Calculated properties

NdFeN2 [No. 152] / r2SCAN meta-GGA (remark: 4f moments left out) / magnetic moment: 0.00 μ_B/atom
Ca2LaPt [Pnma] / DFT (PBE) / magnetic moment: 0.00 μ_B/atom
BC2N [R3m] / r2SCAN meta-GGA / calculated density: 3.48 g/cm^3 / cohesive energy of the solid: 6.96 eV atom⁻¹
Mg2CoH5 [No. 63] / r2SCAN meta-GGA / formation energy per atom: -0.29 eV atom⁻¹ [experimental value: Mg2CoH5 (P4/nmm): formation enthalpy -215 kJ/mol]
palmierite-type Sr3V2O8 / r2SCAN meta-GGA / volume per atom: 14.1 Å3/atom [experimental value: volume 14.10 Å³/atom (diffraction)]
Fe12Sn3Sb [P-6m2] / r2SCAN meta-GGA / computed E_gap: 0.00 eV
delafossite CuRhO2 / r2SCAN meta-GGA / computed smallest direct gap: 1.47 eV
CsMn4PSe3 [No. 38] / r²SCAN+rVV10 / formation energy per atom: -0.91 eV atom⁻¹
Eu2CuS3 [No. 63] / DFT (PBE) / calculated density: 5.80 g/cm^3 / decomposition energy (negative if stable): -48 meV/atom / cohesive energy of the solid: 4.36 eV atom⁻¹ / electronic DOS g(E_F): 1.36 per eV per atom [experimental value: Eu2CuS3 (orthorhombic, Pnma): density 5.85 g/cm³ (X-ray density)]
LiSbF4 [No. 88] / r²SCAN+rVV10 / valence-band-edge weight projected onto antimony s orbitals: 40 %
BaZnS2 [No. 62] / HSE06 hybrid DFT / computed smallest direct gap: 2.87 eV
Ta2ReCoP2 [No. 26] / r2SCAN meta-GGA / formation energy per atom: -0.65 eV atom⁻¹
Li6SiCl2 [Immm] / r2SCAN meta-GGA / formation energy per atom: -0.90 eV atom⁻¹
Sr3TaCuAs4 [No. 5] / DFT (PBE) / calculated density: 5.41 g/cm^3 / decomposition energy (negative if stable): 30 meV/atom / cohesive energy of the solid: 4.00 eV atom⁻¹
TlLaSe2 [No. 166] / G0W0@r²SCAN, before the exciton / computed G0W0 band gap without excitonic effects: 2.41 eV
EuIr2B [No. 227] / r2SCAN meta-GGA / volume per atom: 16.8 Å3/atom
Mg3TeO6 [No. 146] / r2SCAN meta-GGA / calculated density: 4.65 g/cm^3 / decomposition energy (negative if stable): 10 meV/atom / cohesive energy of the solid: 4.77 eV atom⁻¹ [experimental value: Mg3TeO6 (R-3): density 4.45 g/cm³ (single crystal, X-ray density, X-ray diffraction)]
K2NaVO4 [No. 12] / r2SCAN meta-GGA / volume per atom: 16.0 Å3/atom
KGa3 [I-4m2] / DFT (PBE) / computed smallest direct gap: 0.32 eV
LiMg2MnO4 [No. 12] / DFT (PBE) / magnetic moment: 0.50 μ_B/atom
Lu2Si3O9 [No. 189] / r²SCAN+D3 / volume per atom: 12.8 Å3/atom
HfZrB8 [No. 38] / r2SCAN meta-GGA / formation energy per atom: -0.50 eV atom⁻¹
Li7Mn4N8 [No. 156], double counting: following, kelvin: 600 / PBEsol+DMFT at 600 K / magnetic-ion character at the poorer band edge in DMFT, set to 0 if gapless or if a wide band determines the gap: 0.0 %
BaMn3O4 [No. 186] / r²SCAN+U / largest atom-resolved magnetic moment: 3.97 Bohr magnetons / saturation magnetization: 0.00 T / energy gain of the FM state over the most stable alternative spin configuration: -91 meV per magnetic atom
Pt2Te3 [No. 166] / r²SCAN+rVV10 / magnetic moment: 0.00 μ_B/atom
LuPaIr2 [Amm2] / DFT (PBE) / magnetic moment: 0.00 μ_B/atom
CdHfF6 [No. 225] / r2SCAN meta-GGA / calculated density: 4.48 g/cm^3 / decomposition energy (negative if stable): 24 meV/atom / cohesive energy of the solid: 5.05 eV atom⁻¹
(PBrCl2)(PCl5) [No. 1] / r²SCAN+D4 / calculated density: 2.11 g/cm^3 / decomposition energy (negative if stable): 48 meV/atom
Ba3PdS5 [No. 193] / r²SCAN+rVV10 / volume per atom: 24.5 Å3/atom
BiXeF7 [No. 11] / r2SCAN meta-GGA / formation energy per atom: -1.50 eV atom⁻¹
BaMgH4 [Cmcm] / HSE06 hybrid DFT / computed smallest direct gap: 3.60 eV
Ag2FeIO6 [No. 148] / r²SCAN+rVV10 / calculated density: 7.22 g/cm^3 / decomposition energy (negative if stable): 81 meV/atom / cohesive energy of the solid: 3.58 eV atom⁻¹